Simulation summary

[r2SCAN+D3(BJ)] Nb2W2SSe7 (P3m1), at 4 GPa: DOS within ~0.4 eV of E_F = 0.359 states/eV per atom
[GGA-PBEsol] CuRh2O4 (Fd-3m, cubic): DOS within ~0.4 eV of E_F = 0.643 states/eV per atom, spin polarisation near the Fermi level = -27.68 %, maximum atom-resolved spin moment = 0.227 Bohr magnetons [experiment: CuRh2O4 (tetragonally distorted spinel, I41/amd): ordered moment 0.56 μB (powder, for Cu, 4 K, neutron scattering)]
[LAK] Sn2Te3S (Cm, monoclinic): DOS within ~0.4 eV of E_F = 0.266 states/eV per atom
[GGA-PBE] Zr3Cu2Zn (Fd-3m), at 3 GPa: DOS within ~0.4 eV of E_F = 0.980 states/eV per atom
[GGA-PBEsol] CdNiSeTe (Cm, monoclinic): DOS within ~0.4 eV of E_F = 0.707 states/eV per atom
[DFT-LDA] MgCr6Al2GaAs3 (P-6m2), +1% biaxial strain in the (0001) plane: DOS within ~0.4 eV of E_F = 0.770 states/eV per atom
[GFN1-xTB (tight binding)] Chevrel-phase LiMo6Se8 (R-3), +3% uniaxial strain along [1-100], other dimensions held: DOS within ~0.4 eV of E_F = 0.691 states/eV per atom
[rev-vdW-DF2] NbWMo2S8 (Pmm2, orthorhombic), [100]–[001] shear strain: +1.5%: DOS within ~0.4 eV of E_F = 0.301 states/eV per atom, E_strain = 0.989 meV per atom, shear stress τ = 1.182 GPa